Measurements on GaSe (P63mc) find a band gap of 3.5 eV (film, 1 layer, 77 K, scanning tunnelling spectroscopy). Calculations on δ-gallium selenide [P6$_{3}$mc] with HSE06 yield a calculated band gap of 1.87 eV.